First-principles data

## C2TiV (space group Imma, No. 74)
PBE results
volume: 9.6 Å³/atom

## YSc2In2N5 (space group Imm2), -2% biaxial strain in the (001) plane
r2SCAN results
volume: 12.2 Å³/atom

## BrPSn (space group P3m1, No. 156)
LDA results
volume: 25.0 Å³/atom

## AlNbO4 (aluminum niobate) (space group P-4m2, No. 115), external pressure of 6 GPa
PBE results
volume: 9.7 Å³/atom

## Ta3CN2 (space group R32)
PBE results
volume: 11.0 Å³/atom

## CsRbO (space group F-43m)
SevenNet-l3i5 (machine-learned potential) results
volume: 29.4 Å³/atom

## HgSe2Zn (space group P3m1, No. 156), (10-10) biaxial strain, ε = +1.6%
PBE results
volume: 27.4 Å³/atom

## CdO (cadmium oxide) (space group F-43m, No. 216)
PBEsol results
volume: 16.3 Å³/atom
experiment: CdO (Fm-3m): volume 12.95 Å³/atom (diffraction)

## La2O6ScY (space group P4/mmm, No. 123), external pressure of 3 GPa
PBEsol results
volume: 14.1 Å³/atom

## ClNi3PY2 (space group R3m, No. 160)
PBE results
volume: 17.6 Å³/atom

## Cl7Fe2K3 (space group I4/mmm, No. 139)
PBE results
volume: 25.9 Å³/atom

## MoTaTiW (space group Cmm2, No. 35)
EAM (force field) results
volume: 16.7 Å³/atom

## Sn2CO6 (space group C222)
r2SCAN results
volume: 16.4 Å³/atom

## MoTa (space group R-3m, No. 166), (0001) biaxial strain, ε = +3%
rev-vdW-DF2 results
volume: 17.3 Å³/atom

## B2 AlIr (space group Pm-3m, No. 221)
optB88-vdW results
volume: 13.7 Å³/atom

## HfZrO4 (HZO) (space group P-4m2, No. 115), (001) biaxial strain, ε = +2.4%
PBE results
volume: 11.9 Å³/atom